When GaSe (P6_3/mmc) is calculated with rev-vdW-DF2, the density of states within about 0.2 eV of the Fermi level is 0.301 states/eV per atom.
When RuNi3CuAl5 (P4mm) is calculated with rev-vdW-DF2, the density of states within about 0.2 eV of the Fermi level is 0.329 states/eV per atom.
When SmS (Fm-3m) (+2% strain applied along the [110] axis) is calculated with SCAN, the density of states within about 0.2 eV of the Fermi level is 0.989 states/eV per atom, the mean Fermi velocity is 1.648 10⁵ m/s, the spin polarisation near the Fermi level is 83.39 % and the largest spin moment on one atom is 5.484 μB.
When MgCd (Fd-3m) is calculated with r²SCAN, the density of states within about 0.2 eV of the Fermi level is 0.352 states/eV per atom and the mean Fermi velocity is 12.22 10⁵ m/s.
We ran PW91 on SnSi2 (Fm-3m) (at 3 GPa) and found that its density of states within about 0.2 eV of the Fermi level is 0.558 states/eV per atom and its mean Fermi velocity is 11.45 10⁵ m/s.
We ran GGA-PBEsol on MoCoNi2 (F-43m) and found that its density of states within about 0.2 eV of the Fermi level is 1.173 states/eV per atom, its mean Fermi velocity is 1.810 10⁵ m/s, its spin polarisation near the Fermi level is 19.94 % and its largest spin moment on one atom is 0.692 μB.
We ran PW91 on FeCo (P-6m2) (on the lattice of FePd) and found that its density of states within about 0.2 eV of the Fermi level is 1.956 states/eV per atom, its mean Fermi velocity is 1.781 10⁵ m/s, its spin polarisation near the Fermi level is -83.74 % and its largest spin moment on one atom is 2.870 μB. Experiment gives unstrained FeCo (CuZn type, Pm-3m) an ordered moment of 3 μB (for Fe, ordered state).
We ran RPBE on ZrTi3MoN5 (R3m) (-2.4% equibiaxial strain in (0001), other strain components zero) and found that its density of states within about 0.2 eV of the Fermi level is 0.342 states/eV per atom.
We ran GGA-PBE on HfTiN (Cmmm) (+2.4% uniaxial strain along [001]) and found that its density of states within about 0.2 eV of the Fermi level is 0.483 states/eV per atom, its energy relative to the unstrained cell is 8.753 meV/atom and its uniaxial stress, positive in tension is 7.971 GPa.
When MnNi3Al2 (P4/mmm) (-2.25% uniaxial strain along [100]) is calculated with r²SCAN, the density of states within about 0.2 eV of the Fermi level is 0.474 states/eV per atom, the spin polarisation near the Fermi level is -25.25 % and the largest spin moment on one atom is 3.745 μB.
We ran r²SCAN on LaB2C2 (P4/mbm) (+1.5% strain applied along the [110] axis) and found that its density of states within about 0.2 eV of the Fermi level is 0.180 states/eV per atom.
We ran r²SCAN+rVV10 on WMoN2 (Pmm2) and found that its density of states within about 0.2 eV of the Fermi level is 0.507 states/eV per atom and its mean Fermi velocity is 5.495 10⁵ m/s.
When MnFeAl2 (P4/mmm) is calculated with GGA-PBEsol, the density of states within about 0.2 eV of the Fermi level is 1.007 states/eV per atom, the mean Fermi velocity is 2.400 10⁵ m/s, the spin polarisation near the Fermi level is -78.40 % and the largest spin moment on one atom is 1.969 μB.
We ran GGA-PBE on ZrNbN2 (P-6m2) (+4.5% axial strain along [11-20] at fixed cross-section) and found that its density of states within about 0.2 eV of the Fermi level is 0.455 states/eV per atom, its mean Fermi velocity is 4.032 10⁵ m/s, its energy relative to the unstrained cell is 33.16 meV/atom and its uniaxial stress, positive in tension is 19.63 GPa.
When LiSbS2 (Pmmm) is calculated with revTPSS, the density of states within about 0.2 eV of the Fermi level is 0.344 states/eV per atom and the mean Fermi velocity is 5.360 10⁵ m/s.
We ran GGA-PBEsol on YbTiWO6 (P4mm) (on the lattice of YbHfWO6) (remark: 4f levels left out) and found that its density of states within about 0.2 eV of the Fermi level is 0.779 states/eV per atom.
When Na4VO4 (I-4) is calculated with DFT-LDA, the density of states within about 0.2 eV of the Fermi level is 0.205 states/eV per atom.
We ran GGA-PBEsol on Mn2NiGaN (P4/mmm) (strained +1.8% in shear between [001] and [100]) and found that its density of states within about 0.2 eV of the Fermi level is 0.558 states/eV per atom, its spin polarisation near the Fermi level is 0.95 %, its largest spin moment on one atom is 1.613 μB, its energy relative to the unstrained cell is 0.696 meV/atom and its shear stress is 1.172 GPa.
We ran WC on VRuSi (F-43m) and found that its density of states within about 0.2 eV of the Fermi level is 1.478 states/eV per atom and its mean Fermi velocity is 2.324 10⁵ m/s.
We ran GGA-PBEsol on Li2MnO2 (Immm) (remark: not the ground state; doubtful: the run may have ended in a false, metastable or unconverged electronic or spin state) and found that its density of states within about 0.2 eV of the Fermi level is 0.246 states/eV per atom, its spin polarisation near the Fermi level is -99.87 % and its largest spin moment on one atom is 2.485 μB.
When Fe3Sn (Fm-3m) is calculated with GGA-PBEsol, the density of states within about 0.2 eV of the Fermi level is 0.845 states/eV per atom, the mean Fermi velocity is 3.368 10⁵ m/s, the spin polarisation near the Fermi level is -33.91 % and the largest spin moment on one atom is 2.555 μB. In experiments on Fe3Sn (P63/mmc), the ordered moment is 2.2 μB (for Fe, saturation magnetisation).
When delta-NbN is calculated with GGA-PBEsol, the density of states within about 0.2 eV of the Fermi level is 0.441 states/eV per atom, the mean Fermi velocity is 8.733 10⁵ m/s, the shear modulus (Hill average) is 145.9 GPa, the Young's modulus (Hill average) is 382.6 GPa, the elastic constant C11 is 741.8 GPa and the elastic constant C12 is 134.9 GPa. As measured, it has a shear modulus of 165 GPa (Voigt average of elastic constants measured by neutron scattering), a Young's modulus of 360 GPa (cubic, 298 K), a C11 of 608 GPa (295 K, neutron scattering) and a C12 of 134 GPa (295 K, neutron scattering).
We ran GGA-PBEsol on Hf5CN4 (R-3m) (-2% strain applied along the [0001] axis) and found that its density of states within about 0.2 eV of the Fermi level is 0.270 states/eV per atom, its energy relative to the unstrained cell is 5.588 meV/atom and its uniaxial stress, positive in tension is -7.756 GPa.
We ran rSCAN on Sr2CdMoS6 (I4/m) and found that its density of states within about 0.2 eV of the Fermi level is 0.531 states/eV per atom, its spin polarisation near the Fermi level is 77.24 % and its largest spin moment on one atom is 0.927 μB.
When TiCu (C2/m) is calculated with r²SCAN, the density of states within about 0.2 eV of the Fermi level is 0.974 states/eV per atom, the spin polarisation near the Fermi level is -2.39 % and the largest spin moment on one atom is 0.639 μB.
We ran GGA-PBE on an atomically thin sheet of ReWS2Se2 and found that its density of states within about 0.2 eV of the Fermi level is 0.480 states/eV per atom.
When Hf2NbMoN4 (P-6m2) (+1% equibiaxial strain in (0001), other strain components zero) is calculated with GGA-PBEsol, the density of states within about 0.2 eV of the Fermi level is 0.444 states/eV per atom, the energy relative to the unstrained cell is 4.615 meV/atom and the mean in-plane stress, positive in tension is 6.968 GPa.
We ran rVV10 on VMoSTe3 (P3m1) (remark: doubtful) and found that its density of states within about 0.2 eV of the Fermi level is 0.199 states/eV per atom and its spin polarisation near the Fermi level is -29.65 %.
We ran LAK on Re3B (Cmcm) (at 15 GPa) and found that its density of states within about 0.2 eV of the Fermi level is 0.499 states/eV per atom.
We ran PBE+U on CaEuAl8 (Cmmm) (remark: doubtful) and found that its density of states within about 0.2 eV of the Fermi level is 0.293 states/eV per atom and its spin polarisation near the Fermi level is 6.84 %.
When Si3GeSn2 (Cm) is calculated with r²SCAN, the density of states within about 0.2 eV of the Fermi level is 0.053 states/eV per atom.
We ran r²SCAN+rVV10 on TaNb3As2Bi2 (Cm) and found that its density of states within about 0.2 eV of the Fermi level is 0.264 states/eV per atom.